First-principles data

La2NSeF [C2/m] | r²SCAN | highest phonon frequency ω_max: 551 cm⁻¹ | maximum longitudinal phonon frequency at the Gamma point: 551 cm⁻¹ | phonon band center: 208 cm⁻¹ | Debye temperature from the mean phonon frequency: 400 K | widest gap in the phonon density of states: 13 cm⁻¹ | zero-point energy (ZPE): 38.8 meV/atom
V4MnCoO12 [P1] | r²SCAN+U | highest phonon frequency ω_max: 1012 cm⁻¹ | maximum longitudinal phonon frequency at the Gamma point: 1011 cm⁻¹ | phonon band center: 393 cm⁻¹ | Debye temperature from the mean phonon frequency: 755 K | widest gap in the phonon density of states: 81 cm⁻¹ | zero-point energy (ZPE): 73.2 meV/atom
CaBa2B6O12 [R-3c] | r²SCAN | highest phonon frequency ω_max: 1541 cm⁻¹ | phonon band center: 573 cm⁻¹ | Debye temperature from the mean phonon frequency: 1100 K | widest gap in the phonon density of states: 184 cm⁻¹ | zero-point energy (ZPE): 106.6 meV/atom | specific heat at constant volume at 298 K: 0.550 J/g·K
IrAg3F8 [C2] | r²SCAN (remark: has imaginary modes; may be too low, without LO-TO splitting) | highest phonon frequency ω_max: 588 cm⁻¹
Rb2MgFeH6 [P-3m1] | r²SCAN | highest phonon frequency ω_max: 1563 cm⁻¹ | phonon band center: 684 cm⁻¹ | Debye temperature from the mean phonon frequency: 1311 K | widest gap in the phonon density of states: 291 cm⁻¹ | zero-point energy (ZPE): 127.1 meV/atom | specific heat at constant volume at 298 K: 0.503 J/g·K
CrPdSbO6 [P42nm] | r²SCAN+U | highest phonon frequency ω_max: 774 cm⁻¹ | phonon band center: 416 cm⁻¹ | Debye temperature from the mean phonon frequency: 798 K | widest gap in the phonon density of states: 128 cm⁻¹ | zero-point energy (ZPE): 77.4 meV/atom | specific heat at constant volume at 298 K: 0.423 J/g·K
Cs2NaMnC6N6 [P21/c] | r²SCAN | highest phonon frequency ω_max: 2179 cm⁻¹ | phonon band center: 474 cm⁻¹ | Debye temperature from the mean phonon frequency: 908 K | widest gap in the phonon density of states: 1593 cm⁻¹ | zero-point energy (ZPE): 88.1 meV/atom | specific heat at constant volume at 298 K: 0.609 J/g·K
ZnCo2O4 [Fd-3m] | r²SCAN+U | highest phonon frequency ω_max: 736 cm⁻¹ | phonon band center: 444 cm⁻¹ | Debye temperature from the mean phonon frequency: 852 K | widest gap in the phonon density of states: 0 cm⁻¹ | zero-point energy (ZPE): 82.6 meV/atom | specific heat at constant volume at 298 K: 0.480 J/g·K
La3VO8H3 [P21/m] | r²SCAN+U | highest phonon frequency ω_max: 3768 cm⁻¹ | maximum longitudinal phonon frequency at the Gamma point: 3768 cm⁻¹ | phonon band center: 568 cm⁻¹ | Debye temperature from the mean phonon frequency: 1089 K | widest gap in the phonon density of states: 2825 cm⁻¹ | zero-point energy (ZPE): 105.6 meV/atom
Cr4InAuS8 [F-43m] | r²SCAN (remark: may be too low, without LO-TO splitting) | highest phonon frequency ω_max: 390 cm⁻¹
chalcopyrite ZnGeSb2 | r²SCAN+rVV10 (remark: may be too low, without LO-TO splitting) | highest phonon frequency ω_max: 231 cm⁻¹
Mo4InS8 [F-43m] | r²SCAN (remark: has imaginary modes; may be too low, without LO-TO splitting) | highest phonon frequency ω_max: 470 cm⁻¹
C15 Cr2Nb [Fd-3m] | r²SCAN | highest phonon frequency ω_max: 408 cm⁻¹ | phonon band center: 214 cm⁻¹ | Debye temperature from the mean phonon frequency: 410 K | widest gap in the phonon density of states: 0 cm⁻¹ | zero-point energy (ZPE): 39.7 meV/atom | specific heat at constant volume at 298 K: 0.346 J/g·K [experimental value: Debye temperature 454 K]
cubic Rb2GeF6 [Fm-3m] | r²SCAN | highest phonon frequency ω_max: 632 cm⁻¹ | maximum longitudinal phonon frequency at the Gamma point: 632 cm⁻¹ | phonon band center: 258 cm⁻¹ | Debye temperature from the mean phonon frequency: 495 K | widest gap in the phonon density of states: 105 cm⁻¹ | zero-point energy (ZPE): 48.0 meV/atom
Ag3ZnF6 [P21/c] | r²SCAN | highest phonon frequency ω_max: 471 cm⁻¹ | maximum longitudinal phonon frequency at the Gamma point: 456 cm⁻¹ | phonon band center: 190 cm⁻¹ | Debye temperature from the mean phonon frequency: 364 K | widest gap in the phonon density of states: 0 cm⁻¹ | zero-point energy (ZPE): 35.3 meV/atom
ScCuSeS [C2/m] | r²SCAN | highest phonon frequency ω_max: 346 cm⁻¹ | maximum longitudinal phonon frequency at the Gamma point: 342 cm⁻¹ | phonon band center: 182 cm⁻¹ | Debye temperature from the mean phonon frequency: 349 K | widest gap in the phonon density of states: 14 cm⁻¹ | zero-point energy (ZPE): 33.9 meV/atom
ordered ZrBr1.5Cl1.5 [P-62m] | r²SCAN+rVV10 | highest phonon frequency ω_max: 332 cm⁻¹ | maximum longitudinal phonon frequency at the Gamma point: 331 cm⁻¹ | phonon band center: 153 cm⁻¹ | Debye temperature from the mean phonon frequency: 293 K | widest gap in the phonon density of states: 50 cm⁻¹ | zero-point energy (ZPE): 28.4 meV/atom
Li2BH6N [R-3] | r²SCAN | highest phonon frequency ω_max: 3492 cm⁻¹ | phonon band center: 1016 cm⁻¹ | Debye temperature from the mean phonon frequency: 1949 K | widest gap in the phonon density of states: 965 cm⁻¹ | zero-point energy (ZPE): 188.9 meV/atom | specific heat at constant volume at 298 K: 2.70 J/g·K
Sr5As3O12Cl apatite | r²SCAN | highest phonon frequency ω_max: 882 cm⁻¹ | phonon band center: 332 cm⁻¹ | Debye temperature from the mean phonon frequency: 637 K | widest gap in the phonon density of states: 340 cm⁻¹ | zero-point energy (ZPE): 61.7 meV/atom | specific heat at constant volume at 298 K: 0.461 J/g·K
Sr3CaS4 [Cmmm] | r²SCAN+rVV10 | highest phonon frequency ω_max: 310 cm⁻¹ | maximum longitudinal phonon frequency at the Gamma point: 310 cm⁻¹ | phonon band center: 172 cm⁻¹ | Debye temperature from the mean phonon frequency: 330 K | widest gap in the phonon density of states: 0 cm⁻¹ | zero-point energy (ZPE): 32.0 meV/atom
ScPSe2S2 [P-1] | r²SCAN+rVV10 | highest phonon frequency ω_max: 550 cm⁻¹ | maximum longitudinal phonon frequency at the Gamma point: 550 cm⁻¹ | phonon band center: 228 cm⁻¹ | Debye temperature from the mean phonon frequency: 438 K | widest gap in the phonon density of states: 111 cm⁻¹ | zero-point energy (ZPE): 42.5 meV/atom
Nb2Cu3O8 [P-1] | r²SCAN | highest phonon frequency ω_max: 844 cm⁻¹ | maximum longitudinal phonon frequency at the Gamma point: 844 cm⁻¹ | phonon band center: 354 cm⁻¹ | Debye temperature from the mean phonon frequency: 679 K | widest gap in the phonon density of states: 10 cm⁻¹ | zero-point energy (ZPE): 65.8 meV/atom
Sr2SiO3Cl2 [I4/m] | r²SCAN | highest phonon frequency ω_max: 1064 cm⁻¹ | maximum longitudinal phonon frequency at the Gamma point: 1064 cm⁻¹ | phonon band center: 322 cm⁻¹ | Debye temperature from the mean phonon frequency: 618 K | widest gap in the phonon density of states: 155 cm⁻¹ | zero-point energy (ZPE): 59.9 meV/atom
RhLaBaO4 [I4mm] | r²SCAN (remark: has imaginary modes; may be too low, without LO-TO splitting) | highest phonon frequency ω_max: 696 cm⁻¹
suzukiite (VBaSi2O7) | r²SCAN+U | highest phonon frequency ω_max: 1281 cm⁻¹ | maximum longitudinal phonon frequency at the Gamma point: 1279 cm⁻¹ | phonon band center: 462 cm⁻¹ | Debye temperature from the mean phonon frequency: 886 K | widest gap in the phonon density of states: 118 cm⁻¹ | zero-point energy (ZPE): 85.9 meV/atom
Nb2B3 [Cmcm] | r²SCAN | highest phonon frequency ω_max: 785 cm⁻¹ | phonon band center: 447 cm⁻¹ | Debye temperature from the mean phonon frequency: 857 K | widest gap in the phonon density of states: 161 cm⁻¹ | zero-point energy (ZPE): 83.1 meV/atom | specific heat at constant volume at 298 K: 0.388 J/g·K
BaCrB2O6 [P-1] | r²SCAN+U (remark: has imaginary modes; may be too low, without LO-TO splitting) | highest phonon frequency ω_max: 1333 cm⁻¹
CrCaBaF7 [P2/c] | r²SCAN+U | highest phonon frequency ω_max: 622 cm⁻¹ | phonon band center: 268 cm⁻¹ | Debye temperature from the mean phonon frequency: 514 K | widest gap in the phonon density of states: 36 cm⁻¹ | zero-point energy (ZPE): 49.8 meV/atom | specific heat at constant volume at 298 K: 0.585 J/g·K
MnKF3 [I4/mcm] | r²SCAN+U | highest phonon frequency ω_max: 507 cm⁻¹ | phonon band center: 203 cm⁻¹ | Debye temperature from the mean phonon frequency: 390 K | widest gap in the phonon density of states: 30 cm⁻¹ | zero-point energy (ZPE): 37.8 meV/atom | specific heat at constant volume at 298 K: 0.748 J/g·K [experimental value: MnKF3 (Pm-3m): Debye temperature 418 K (295 K, from elastic constants)]
Rb2LiGaF6 [R-3m] | r²SCAN | highest phonon frequency ω_max: 554 cm⁻¹ | maximum longitudinal phonon frequency at the Gamma point: 554 cm⁻¹ | phonon band center: 240 cm⁻¹ | Debye temperature from the mean phonon frequency: 461 K | widest gap in the phonon density of states: 26 cm⁻¹ | zero-point energy (ZPE): 44.7 meV/atom
OsSr3O6 [P-1] | r²SCAN (remark: has imaginary modes; may be too low, without LO-TO splitting) | highest phonon frequency ω_max: 768 cm⁻¹
VFe3Zn2O8 [C2/m] | r²SCAN+U | highest phonon frequency ω_max: 666 cm⁻¹ | phonon band center: 352 cm⁻¹ | Debye temperature from the mean phonon frequency: 675 K | widest gap in the phonon density of states: 0 cm⁻¹ | zero-point energy (ZPE): 65.4 meV/atom | specific heat at constant volume at 298 K: 0.567 J/g·K